{"formula": "Ti6ZrSi4", "sg": "R-3m, rhombohedral", "xc": "GGA-PBEsol", "cell volume per atom [Å³/atom]": 15.5}
{"formula": "ordered BaSe0.4S0.4Te0.2", "sg": "Immm, orthorhombic", "xc": "DFT-LDA", "remark": "doubtful: it includes the strain energy of another functional's geometry", "formation enthalpy [eV per atom]": -2.19}
{"formula": "V2Mg2O7", "sg": "C2/c, monoclinic", "case": "Mg-site Au (Au_Mg), 1 out of 8", "xc": "r²SCAN", "a-axis lattice constant [Å]": 7.607, "lattice constant b [Å]": 8.334, "unit-cell parameter c [Å]": 10.19, "average of the 5 shortest interatomic distances from the doping site [Å]": 2.218, "per-atom volume change ΔV/V0 [%]": 2.439}
{"formula": "Sr3NiAl3Ge2", "sg": "P31m", "case": "neutral Ge vacancy, 27-atom cell", "xc": "r²SCAN", "mean density of states in a window of roughly ±0.4 eV centred on EF [states/eV per atom]": 0.399}
{"formula": "PbSr4S5", "sg": "I4/m, tetragonal", "xc": "OFR2", "hole effective mass mh* harmonically averaged over directions [m_0]": 0.467}
{"formula": "Ag4AuPd(100) slab", "sg": "C2/m, monoclinic", "case": "t_film = 8.5 Å", "xc": "PET-OMat-S (machine-learned potential)", "surface formation energy [J m-2]": 0.90}
{"formula": "AlB2-type HfB2(10-11) slab", "sg": "P6/mmm, hexagonal", "case": "t_film = 19.2 Å", "xc": "HSE", "workfunction [eV]": 4.30, "experiment": "HfB2 (P6/mmm): work function 3.83 eV"}
{"formula": "Bi2Ba2O5", "sg": "Pnma, orthorhombic", "xc": "MACE-MPA-0 (machine-learned potential)", "cell volume per atom [Å³/atom]": 23.0}
{"formula": "Ni2DyP2(100) slab", "sg": "I4/mmm, tetragonal", "case": "t_film = 3.8 Å", "xc": "GGA-PBEsol", "surface formation energy [J m-2]": 1.66}
{"formula": "IrSc3O6", "sg": "R-3, rhombohedral", "case": "neutral missing Ir atom (v_Ir) (site 2 of 2), 40-atom simulation cell", "xc": "HSE", "calculated largest energy gap near the Fermi level [eV]": 2.523, "calculated HOMO-LUMO gap [eV]": 1.528, "net spin magnetization integrated over the cell [Bohr magnetons]": 1, "maximum atom-resolved spin moment [Bohr magnetons]": 0.753}
{"formula": "MgCuAs", "sg": "P63mc", "case": "(10-10) surface, 7.1 Å film", "xc": "r2SCAN+rVV10", "calculated smallest direct gap [eV]": 0.361}
{"formula": "chalcopyrite SnZnP2", "sg": "I-42d, tetragonal", "case": "Zn-site Mg (Mg_Zn), 1 out of 8", "xc": "GGA-PBEsol", "remark": "doubtful", "energy of substitution [eV]": -0.32}
{"formula": "Co3Rh3Ir3VTa2", "sg": "P-1, triclinic", "xc": "r²SCAN", "K0 [GPa]": 298}
{"formula": "Ni2PdSc3", "sg": "P4/mmm, tetragonal", "case": "Ni-site Co (Co_Ni), 1 out of 8", "xc": "r2SCAN+rVV10", "energy of substitution [eV]": 0.48}
{"formula": "D022 Al3V", "sg": "I4/mmm, tetragonal", "case": "vanadium-site Co (Co_V), 1 out of 9", "xc": "GGA-PBEsol", "mean density of states in a window of roughly ±0.4 eV centred on EF [states/eV per atom]": 0.350}
{"formula": "Cu3AsS4", "sg": "Fmm2, orthorhombic", "xc": "HSE", "calculated VBM–CBM gap [eV]": 0.79, "experiment": "Cu3AsS4 (Pmn21): band gap 1.24 eV"}
{"formula": "Ni6Pt2Fe(001) slab", "sg": "C2/m, monoclinic", "case": "t_film = 21.6 Å", "xc": "HSE", "calculated VBM–CBM gap [eV]": 0.00}
{"formula": "ordered Hf0.25Zr0.75N", "sg": "C2/m, monoclinic", "xc": "r²SCAN", "formation enthalpy [eV per atom]": -2.00}
{"formula": "InZnNiTi", "sg": "F-43m, cubic", "xc": "MVS", "mean density of states in a window of roughly ±0.2 eV centred on EF [states/eV per atom]": 0.528, "Fermi-surface average of vF [10⁵ m/s]": 3.870}
{"formula": "Sn2Mg2GeO8", "sg": "C2/m, monoclinic", "xc": "rigid-ion Morse (force field)", "cell volume per atom [Å³/atom]": 11.8}
{"formula": "CaH2PbO2Br2(010) slab", "sg": "Cm, monoclinic", "case": "t_film = 9.7 Å", "xc": "HSEsol", "calculated smallest direct gap [eV]": 3.969}
{"formula": "Pd2NpGe2", "sg": "I4/mmm, tetragonal", "xc": "HISS", "calculated VBM–CBM gap [eV]": 0.00}
{"formula": "Nb2Hf4C3N3", "sg": "P2/m, monoclinic", "case": "neutral C interstitial (C_i), 24-atom simulation cell", "xc": "HISS", "mean density of states in a window of roughly ±0.4 eV centred on EF [states/eV per atom]": 0.213}
{"formula": "ordered V2In0.5Ga0.5C", "sg": "P-6m2, hexagonal", "xc": "r²SCAN", "a-axis lattice constant [Å]": 2.965, "unit-cell parameter c [Å]": 13.15, "volumetric mass density [g/cm^3]": 6.840, "average nearest-neighbor distance [Å]": 2.213, "shortest interatomic contact [Å]": 2.013}
{"formula": "AgLaOSe(100) slab", "sg": "P4/nmm, tetragonal", "case": "t_film = 6.1 Å", "xc": "HSE", "electron affinity (EA) [eV]": 2.56}
{"formula": "Fe4NbHf5", "sg": "P4/mmm, tetragonal", "xc": "TM", "mean density of states in a window of roughly ±0.2 eV centred on EF [states/eV per atom]": 0.434}
{"formula": "Y6PbGeC2", "sg": "Fm-3m", "xc": "r²SCAN", "formation enthalpy [eV per atom]": -0.74}
{"formula": "Ni4Ti5P4", "sg": "P-1, triclinic", "case": "Ni-site Co (Co_Ni), 1 out of 8", "xc": "PET-OMat-S (machine-learned potential)", "energy of substitution [eV]": 0.19}
{"formula": "OsRb2O4(101) slab", "sg": "I-42m, tetragonal", "case": "t_film = 5.1 Å", "xc": "r²SCAN", "valence band maximum below the vacuum level [eV]": 3.82}
{"formula": "GaAlSeSTe", "sg": "Cc, monoclinic", "xc": "MS-PBEl", "calculated VBM–CBM gap [eV]": 2.26}
{"formula": "CuAuPd4(101) slab", "sg": "P4/mmm, tetragonal", "case": "t_film = 10.7 Å", "xc": "DFT-LDA", "remark": "doubtful: it includes the strain energy of another functional's geometry", "surface formation energy [J m-2]": 2.02}
{"formula": "Tl4InI5", "case": "(010) film, about 10 Å thick", "xc": "DFT-LDA", "calculated VBM–CBM gap [eV]": 1.89}